Task: estimate the DD-RSH-CAM with spin-orbit coupling result for Sr-åkermanite (strontium magnesium disilicate) (using the r²SCAN-relaxed structure).
Answer: computed smallest direct band-gap energy Eg,dir 9.03 eV

Q: What does PBEsol give for lorándite TlAsS₂?
A: The average volume per atom is 25.0 Å³ per atom.
As measured, it has a volume of 25.61 Å³/atom (diffraction).

Q: What does r2SCAN+D3 give for LiAlO2 (P41212)?
A: The average volume per atom is 10.2 Å³ per atom.
Experiment gives LiAlO2 (P41212) a volume of 10.52 Å³/atom (diffraction).

Q: What does LDA give for Ba3MgSb2O9 (P63/mmc)?
A: The lattice parameter along the a axis is 5.763 angstrom and the lattice parameter c is 14.273 angstrom.
In the lab, it shows a = 5.844, c = 14.409 Å (diffraction).